Simulation summary

- hexagonal ZnTe [#186]: HSE06 calculated smallest direct gap 2.041 eV; vs measured: ZnTe (P63mc): band gap = 2.3 eV (nanostructure, micro-photoluminescence of single nanowires at room temperature)